Calculated properties

Compound; experiment; Method; V/N [Å³/atom]
rock-salt indium antimonide; InSb (F-43m): volume 34.12 Å³/atom (diffraction); DFT (PBEsol); 27.5